First-principles data

rhombohedral CsGeCl3 (No. 160); revPBE (remark: it relaxed far from the starting structure); average volume per atom 43.1 A^3/atom
Ca5B3O9F (No. 8); SCAN; average volume per atom 12.5 A^3/atom [experimental value: volume 12.59 Å³/atom (diffraction)]
Sn2Rh (No. 140); LDA; average volume per atom 18.9 A^3/atom [experimental value: volume 19.25 Å³/atom (diffraction)]
double perovskite NbAlCa2O6; LDA; average volume per atom 10.7 A^3/atom